Simulation summary

When Mg substituting for Ga (site 2 of 3) in Ga2AlSb3 (Pmm2) (12.5% Mg) is calculated with r²SCAN, the unit-cell parameter a is 4.362 Å, the lattice parameter b is 13.01 Å, the c lattice constant is 6.219 Å, the average bond length at the dopant site (4 nearest neighbors) is 2.753 Å and the atomic volume change ΔΩ/Ω0 is 1.246 %.
When ordered Hf2Sn0.5Ge0.5 (P4/mcc, no. 124) is calculated with r²SCAN, the unit-cell parameter a is 6.739 Å and the c lattice constant is 5.452 Å.
When a palladium-on-hafnium substitution in dihafnium silicide (I4/mcm, no. 140) (1/16 substitution) is calculated with r²SCAN, the unit-cell parameter a is 6.492 Å, the c lattice constant is 5.188 Å, the average bond length at the dopant site (15 nearest neighbors) is 3.146 Å and the atomic volume change ΔΩ/Ω0 is -1.317 %.
As measured, Tl2PbZrSe4 (C2/c) has a = 15.906, b = 8.472, c = 7.016 Å (single crystal, 296 K, single-crystal diffraction, on the paper's own axes). When Tl2PbZrSe4 (C2/c, no. 15) is calculated with r²SCAN, the unit-cell parameter a is 16.04 Å, the lattice parameter b is 8.551 Å and the c lattice constant is 7.101 Å.
When HfTiIr4Zn2 (I-4m2, no. 119) is calculated with r²SCAN, the unit-cell parameter a is 6.167 Å, the c lattice constant is 12.48 Å, the density ρ is 15.76 g/cm3, the average nearest-neighbour interatomic distance is 2.659 Å and the average distance d_avg from Ti to the 8 nearest atoms is 2.673 Å.
We ran r²SCAN on ZrTa2 (P63/mmc, no. 194) and found that its unit-cell parameter a is 5.573 Å, its c lattice constant is 8.944 Å, its density ρ is 12.51 g/cm3, its average nearest-neighbour interatomic distance is 2.896 Å and its min. internuclear distance is 2.723 Å.
When a titanium-on-vanadium substitution (site 2 of 2) in Sc3VO6 (R-3, no. 148) (1/4 substitution) is calculated with r²SCAN, the unit-cell parameter a is 8.825 Å, the c lattice constant is 10.24 Å, the average bond length at the dopant site (6 nearest neighbors) is 1.973 Å and the atomic volume change ΔΩ/Ω0 is 0.400 %.
When a chlorine-on-tellurium substitution in MgCd3Se2Te2 (Cmm2, no. 35) (1/8 substitution) is calculated with r²SCAN, the unit-cell parameter a is 8.871 Å, the lattice parameter b is 8.934 Å, the c lattice constant is 6.339 Å, the average bond length at the dopant site (4 nearest neighbors) is 2.822 Å and the atomic volume change ΔΩ/Ω0 is 0.012 %.
When TiGaF5 (C2/c, no. 15) is calculated with GGA-PBEsol, the unit-cell parameter a is 8.468 Å, the lattice parameter b is 7.460 Å and the c lattice constant is 7.508 Å.
When a scandium-on-platinum substitution in Pt2Al3 (P-3m1, no. 164) (1/18 substitution) is calculated with r²SCAN, the unit-cell parameter a is 4.246 Å, the c lattice constant is 5.203 Å, the average bond length at the dopant site (11 nearest neighbors) is 2.824 Å and the atomic volume change ΔΩ/Ω0 is 1.949 %.
When ZrTi3Ge3Si5 (P2, no. 3) is calculated with r²SCAN, the unit-cell parameter a is 4.941 Å, the lattice parameter b is 8.519 Å and the c lattice constant is 5.020 Å.
When P substituting for Zn in ZnSnSb2 (I-42d) (1 in 8) is calculated with r²SCAN (remark: doubtful: the k-mesh, or the interpolation on it, may be too coarse), the unit-cell parameter a is 6.460 Å, the c lattice constant is 12.25 Å and the atomic volume change ΔΩ/Ω0 is 0.955 %.